Simulation summary

When L12 PtFe3 (Pm-3m, no. 221) is calculated with PBE+D3, the lattice parameter a is 3.697 Å. As measured, PtFe3 (Pm-3m) has a = 3.73 Å (diffraction).

We ran r²SCAN+rVV10 on Sr2CdGe2OS6 (P-421m) and found that its formation enthalpy is -1.42 eV atom⁻¹.

We ran AM05 on K3NaSn3Se8 (P4/nbm) and found that its lattice parameter a is 8.273 Å and its unit-cell edge length c is 13.777 Å.

When CsScSe2O6 (Pnma, no. 62) is calculated with B3LYP (remark: it relaxed far from the starting structure), the formation enthalpy is -1.85 eV atom⁻¹.

When Pt5Se4 (P21/c) is calculated with r²SCAN+rVV10, the cell volume per atom is 18.5 Å³ per atom. In the lab, it shows a volume of 18.35 Å³/atom (diffraction).

We ran PBEsol on cubic perovskite SnBaO3 and found that its static dielectric constant ε_0 is 22.5. In experiments on it, the static permittivity is 18 (298 K, at 2.5 MHz).

We ran BEEF-vdW on BiTlTe2 (R-3m, no. 166) and found that its cell volume per atom is 37.8 Å³ per atom.

We ran optB86b-vdW on Sn2BaS5 (Pccn, no. 56) and found that its formation enthalpy is -0.94 eV atom⁻¹.

We ran vdW-DF-cx on pyrite FeS2 (Pa-3) and found that its rigidity modulus μ of the isotropic aggregate is 148 GPa, its polycrystalline Young's modulus E is 345 GPa, its isotropic Poisson's ratio is 0.171, its C11 is 439 GPa, its C12 is 42.6 GPa and its C13 is 42.6 GPa. Experimentally, it has a shear modulus of 125.8 GPa (pyrite, isotropic mean value for mineral), a Young's modulus of 299.9 GPa (pyrite), a Poisson's ratio of 0.16 (295 K, Voigt-Reuss-Hill average of measured elastic constants), a C11 of 381.8 GPa (single crystal, 300 K) and a C12 of 32 GPa (single crystal, x-ray thermal diffuse scattering).

When K2ZnSn2Se6 (P4/ncc) is calculated with MS2, the lattice parameter a is 8.270 Å and the unit-cell edge length c is 19.667 Å. Experimentally, it has a = 8.151, c = 19.57 Å (293 K, diffraction).

When Gd2Ba3P4S16 (Pbcn, no. 60) is calculated with PBE, the lattice parameter a is 19.433 Å and the unit-cell edge length c is 12.848 Å. In experiments on it, a = 19.127, b = 10.28, c = 12.648 Å (293 K, diffraction, on the paper's own axes).

When KH3Se2O6 (Pbcn) is calculated with HSEsol, the formation enthalpy is -1.11 eV atom⁻¹. As measured, it has a formation enthalpy of -1329.1 kJ/mol (polycrystal, 298.15 K, solution calorimetry).

We ran vdW-DF-cx on rhombohedral B4C and found that its computed E_g^dir is 1.54 eV. In experiments on it, the band gap is 2.1 eV (rhombohedral, 298 K, listed as direct).

We ran G0W0 and the Bethe-Salpeter equation, for the lowest exciton, which may be dark or indirect on cristobalite-type BPO4 (I-4) (on the r2SCAN structure) (remark: estimated for the indirect exciton, with the direct one at 10.22 eV) and found that its computed optical gap is 9.96 eV.

When Sc2CdS4 (Fd-3m, no. 227) is calculated with vdW-DF2, the formation enthalpy is -1.73 eV atom⁻¹.

We ran r²SCAN+U, harmonic on T′-CuNd2O4 (I4/mmm, no. 139) (remark: with Born charges and ε∞ in PBEsol+U) and found that its highest Γ phonon frequency (with NAC) is 566 1/cm.

We ran revPBE+D3 on Bi4Pd3Ce3 (I-43d, no. 220) and found that its m_spin(Ce) is 0.00 μB.

We ran r²SCANh on wurtz-stannite CdCu2SiS4 and found that its computed E_g^dir is 2.18 eV. Experimentally, it has a band gap of 2.45 eV (orthorhombic).

We ran r²SCANh, Reuss's bound, as under hydrostatic pressure on CdI2-type CoBr2 and found that its K_0 is 11 GPa. Experiment gives it a bulk modulus of 24.9 GPa.

When C14 Mn2Nb is calculated with AM05, the m_spin(Nb) is 0.00 μB and the m_spin(Mn) is 0.00 μB.

When Ba9SrTi10O30 (P4) is calculated with revPBE, the formation enthalpy is -2.93 eV atom⁻¹.

We ran G0W0@HSE06 on Bi2Ba3TeO9 (P-3c1, no. 165) (r²SCAN-relaxed geometry) and found that its computed energy band gap is 3.86 eV.

We ran PBE0 on ZnBaP2O7 (P-1, no. 2) and found that its cell volume per atom is 13.4 Å³ per atom. Experimentally, ZnBaP2O7 (P-1) has a volume of 13.01 Å³/atom (diffraction).

When PbFeO(BO3) (Pnma) is calculated with revPBE, the rigidity modulus μ of the isotropic aggregate is 24.1 GPa, the polycrystalline Young's modulus E is 60.7 GPa, the isotropic Poisson's ratio is 0.259, the C11 is 32.1 GPa, the C12 is 27.0 GPa and the C13 is 40.7 GPa.

We ran LDA on PbFCl-type SrClF and found that its cell volume per atom is 18.3 Å³ per atom. In experiments on it, the volume is 19.74 Å³/atom (diffraction).

We ran r²SCAN+D4 on skutterudite CoAs3 and found that its rigidity modulus μ of the isotropic aggregate is 99.2 GPa, its polycrystalline Young's modulus E is 237 GPa, its isotropic Poisson's ratio is 0.192, its C11 is 279 GPa, its C12 is 52.5 GPa and its C13 is 52.5 GPa.

When orthorhombic YF3 (Pnma, no. 62) is calculated with r²SCAN0, the computed E_g^dir is 11.64 eV.

We ran revPBE on Mo3Ni2O8 (P63mc, no. 186) (remark: in its own antiferromagnetic order) and found that its magnetic moment is 0.00 Bohr magnetons per atom.

When rock-salt BaSe is calculated with B3LYP, the cell volume per atom is 38.2 Å³ per atom. In the lab, it shows a volume of 35.94 Å³/atom (diffraction).

We ran r²SCAN+rVV10 on tolbachite (CuCl2) and found that its E_coh is 3.06 eV atom⁻¹. In the lab, it shows a cohesive energy of 2.85 eV per atom (heats of formation).

We ran r²SCANh on Nb3Br8 (R-3m, no. 166) and found that its lattice parameter a is 7.115 Å and its unit-cell edge length c is 40.793 Å. In the lab, Nb3Br8 (R-3m) shows a = 7.08, c = 38.975 Å (diffraction).

When marcasite-type OsSb2 (r²SCAN-relaxed geometry) is calculated with r²SCANh, the computed energy band gap is 0.92 eV. Experimentally, it has a band gap of 0.21 eV (powder, 298 K, diffuse reflectance).